LiAgPbF6 (P312) by BEEF-vdW → calculated smallest direct gap 0.632 eV
MgCd2ZnO4 (P3m1) by GGA-PBEsol → elastic constant C44 19.64 GPa, Poisson's ratio (Hill average) 0.395, longitudinal speed of sound in a polycrystal 5.076 km/s, transverse speed of sound in a polycrystal 2.112 km/s, elastic Debye temperature 295.9 K
RhAl (P4/mmm) by PET-OMAD-S (machine-learned potential) → volume 13.1 Å³ per atom
CdMg2STe2 (C222) by r²SCAN → volume 27.1 Å³ per atom
Ba2AuN (R3m) by LDA → mean electron mass 0.23 electron masses
Nowotny–Juza LiZnAs, at 1.5 GPa by B1WC → calculated smallest direct gap 1.668 eV [expt.: LiZnAs (F-43m) at ambient pressure: band gap 1.5 eV (direct)]
TiMoSi2 (C2/m) by PET-MAD-S 1.6 (machine-learned potential) (remark: without LO-TO splitting) → top optical phonon 406 cm⁻¹
HfPtS4 (P-3m1), -1% biaxial strain in the (0001) plane by Hartree-Fock → calculated smallest direct gap 8.334 eV
Sn3S4Se2 (P3m1) by GW (G0W0 from HSE06) → calculated band gap 1.91 eV
La2Cu2Zn (Immm) by r²SCAN → energy of formation -0.22 eV per atom
InSnSe3 (P-31m) by rVV10 → lowest optical phonon at the zone centre (negative if imaginary) 35.27 cm⁻¹
RuTiAl (I4mm), +4.5% shear deformation between [110] and [001] by LAK → density of states within about 0.2 eV of the Fermi level 0.377 states/eV per atom, mean Fermi velocity 2.739 10⁵ m/s, spin polarisation near the Fermi level 28.57 %, largest spin moment on one atom 0.627 μB
YScGa2N4 (C2/m) by MACE-MPA-0 (machine-learned potential) → lowest optical phonon at the zone centre (negative if imaginary) 85.63 cm⁻¹
Mg2PN3 (Cmc21), +2% biaxial strain in the (100) plane by r²SCAN → calculated band gap 4.13 eV [expt.: unstrained Mg2PN3 (Cmc21): band gap 5.0 eV (powder, diffuse reflectance)]
ordered Rb0.75K0.25H (Pm-3m) by GGA-PBEsol → energy of formation -0.19 eV per atom
MoB (I41/amd) by GGA-PBEsol → volume 10.2 Å³ per atom [expt.: volume 10.23 Å³/atom (diffraction)]